Computed values

CaPdN [#131] by DFT-r2SCAN => modulus of rigidity (G) 46.3 GPa, Young modulus 121 GPa, negative ratio of transverse to axial strain 0.31, theoretical density 5.34 g/cm3, K 92.9 GPa, universal anisotropy 1.8
Sc2Sb [#139] by DFT-r2SCAN => modulus of rigidity (G) 37.2 GPa, Young modulus 95.2 GPa, negative ratio of transverse to axial strain 0.28, theoretical density 5.00 g/cm3, K 69.7 GPa, universal anisotropy 0.37
CO2 [Pa-3] by r²SCAN+rVV10 => modulus of rigidity (G) 6.2 GPa, Young modulus 16.0 GPa, negative ratio of transverse to axial strain 0.29, theoretical density 1.81 g/cm3, K 12.7 GPa, universal anisotropy 0.25 [measured: Young's modulus = 13.12 GPa (solid, 80 K), Poisson's ratio = 0.26 (80 K), density = 1.56 g/cm³ (cubic, 194 K), bulk modulus = 8 GPa (from measured speeds of sound)]
TiTaRu2 [P4/mmm] by DFT-r2SCAN => modulus of rigidity (G) 87.5 GPa, Young modulus 235 GPa, negative ratio of transverse to axial strain 0.34, theoretical density 11.9 g/cm3, K 247 GPa, universal anisotropy 0.15